A-type Pr₂O₃
functional: LDA
formation energy: -3.57 eV/atom
expt.: formation enthalpy -1810 kJ/mol (powder, 298 K, solution calorimetry)